Simulation summary

hexagonal Bi$_2$SnZr$_6$ (space group P$\bar{6}$2m, no. 189); PET-OMat-S (machine-learned potential); lowest zone-centre optic mode frequency (negative when imaginary) 57.66 cm-1
orthorhombic Co$_4$HfSc$_3$ (space group Pmmm, no. 47), +1.5% (001) biaxial strain, out-of-plane dimension fixed; DFT (r2SCAN); mean density of states in a window of roughly ±0.2 eV centred on E$_F$ 0.351 states/eV per atom; spin polarization near the Fermi level 40.13 %; highest spin magnetic moment among all atomic sites 1.099 μB
triclinic O$_{15}$V$_8$ (space group P$\bar{1}$, no. 2); hybrid DFT (HSE06); net spin moment 0.43 μB per atom
TaWCo3Cu (space group R3m); r2SCAN+rVV10; E$_{form}$ 0.03 eV/atom
orthorhombic C$_2$Cl$_3$N (space group Cmc2$_1$, no. 36), at 3 GPa; HSE06+D3; cell volume per atom 18.0 Å³ per atom
SrSc2TiO6 (space group P4/mmm); DFT (r2SCAN); E$_{form}$ -2.77 eV/atom
rhombohedral AlClS (space group R3m, no. 160), under uniaxial strain of +1.6% in the [11$\bar{2}$0] direction; rev-vdW-DF2; calculated VBM–CBM gap 3.44 eV
W3SiC (space group Cmcm); PET-OMAD-S (machine-learned potential); cell volume per atom 13.0 Å³ per atom
tetragonal Se$_4$V$_5$ (space group I4/m, no. 87), at 8 GPa; DFT (PBEsol); mean density of states in a window of roughly ±0.2 eV centred on E$_F$ 0.644 states/eV per atom
cubic Co$_2$Pu (space group Fd$\bar{3}$m, no. 227); WC (remark: doubtful); mean density of states in a window of roughly ±0.2 eV centred on E$_F$ 2.366 states/eV per atom; spin polarization near the Fermi level 71.76 %; highest spin magnetic moment among all atomic sites 4.576 μB
Fe2B3 (space group Cmcm); hybrid DFT (HSE06); mean density of states in a window of roughly ±0.2 eV centred on E$_F$ 0.206 states/eV per atom; spin polarization near the Fermi level -38.53 %; highest spin magnetic moment among all atomic sites 3.384 μB
PbPtO3 (space group Cmcm); DFT (r2SCAN); theoretical density 11.39 g/cc; average nearest-neighbor distance 2.118 Å; a 3.233 Å; lattice parameter b 10.73 Å; c lattice constant 7.570 Å; ⟨d$_{NN}$⟩ (Pb site, 8-fold coordination) 2.622 Å
tetragonal MnNb$_2$Zr (space group P4/mmm, no. 123), under uniaxial strain of +1.5% in the [110] direction; vdW-DF2; cell volume per atom 18.5 Å³ per atom
orthorhombic ordered ScSn$_{0.75}$Ge$_{0.25}$ (space group Pmm2, no. 25); DFT (PBEsol); E$_{form}$ -0.72 eV/atom
tetragonal Bi$_2$PbSr (space group P4/mmm, no. 123); DFT (r2SCAN); cell volume per atom 32.3 Å³ per atom
CaPt2ZnGe (space group P4/nmm), on the lattice of CaPt2ZnSi; PET-OMat-S (machine-learned potential); C$_{11}$ 135.6 GPa; C$_{12}$ 84.32 GPa; C$_{13}$ 130.7 GPa; C$_{33}$ 174.3 GPa; C$_{44}$ 31.57 GPa
tetragonal Ge$_3$Se$_5$Sn$_3$Te (space group P4mm, no. 99); GW (G0W0 from r2SCAN); calculated direct gap E$_g$,dir 0.492 eV
triclinic C$_4$H$_4$Br$_2$ (space group P$\bar{1}$, no. 2); evGW0@r2SCAN; calculated direct gap E$_g$,dir 5.811 eV
trigonal Se$_{10}$Sn$_2$TiZr$_2$ (space group P3m1, no. 156), under uniaxial strain of -1.6% in the [1$\bar{1}$00] direction; r2SCAN+D3(BJ); cell volume per atom 24.9 Å³ per atom
CoF2 (space group Pa-3), spins parallel; DFT (PBEsol); mean density of states in a window of roughly ±0.4 eV centred on E$_F$ 1.158 states/eV per atom; spin polarization near the Fermi level -99.55 %; highest spin magnetic moment among all atomic sites 2.673 μB; vs experiment: CoF2 (P42/mnm): ordered moment 2.57 μB (for Co, at a low temperature)
Mo3VO8 (space group Pmm2); MS1 (remark: doubtful); net spin moment 0.05 μB per atom
monoclinic F$_4$FeK$_2$O$_2$ (space group C2/m, no. 12); MACE-MPA-0 (machine-learned potential) (remark: doubtful: it relaxed to a cell whose proportions differ from the given one's by over 8%); lowest zone-centre optic mode frequency (negative when imaginary) -194.1 cm-1
B2 WMo (space group Pm-3m), +1% biaxial strain in the (001) plane; DFT (r2SCAN) (remark: without LO-TO splitting); maximum zone-center phonon frequency (no LO-TO splitting) 184 cm-1
orthorhombic AlIn$_4$P$_4$Sb (space group Imm2, no. 44); MACE-MPA-0 (machine-learned potential); Debye characteristic temperature from elastic data 267.8 K
trigonal B$_2$BaBe$_2$CdF$_2$O$_6$ (space group P$\bar{3}$, no. 147); PET-OMat-S (machine-learned potential); B$_0$ 83 GPa
triclinic Al$_4$GeS$_{10}$Si (space group P1, no. 1); PET-OMat-S (machine-learned potential); E$_{form}$ -0.77 eV/atom
ZrMnPt2 (space group Pmmm), +1% biaxial strain in the (001) plane; DFT (r2SCAN) (remark: not the ground state); calculated VBM–CBM gap 0.00 eV
tetragonal Br$_4$Cs$_2$I$_2$W (space group I4/mmm, no. 139); PBEsol+SOC (remark: doubtful: a missing or small moment may come from starting with too little spin, or none); mean density of states in a window of roughly ±0.2 eV centred on E$_F$ 1.033 states/eV per atom
CsNaBr2 (space group P4/nmm), +1.5% biaxial strain in the (001) plane, other dimensions held; DFT (r2SCAN); calculated VBM–CBM gap 4.75 eV
CrOCl, sheet, -1% uniaxial strain in its plane, at right angles to a shortest lattice vector; PET-OMat-S (machine-learned potential); E$_{strain}$ 1.075 meV atom⁻¹; σ$_{2D}$ (uniaxial, tensile positive) -1.655 N/m
Ru2CoNi2Al3 (space group R3m), +1% uniaxial strain along [1-100]; DFT (PBEsol); a 4.120 Å; c lattice constant 20.11 Å; theoretical density 7.799 g/cc; average nearest-neighbor distance 2.489 Å; distance from ruthenium to the closest atom in its first coordination shell 2.458 Å; longest Ru bond length in the first coordination shell 2.923 Å
orthorhombic MgMnO$_3$ (space group Cmcm, no. 63); PBEsol+SOC (remark: not the ground state); net spin moment 0.60 μB per atom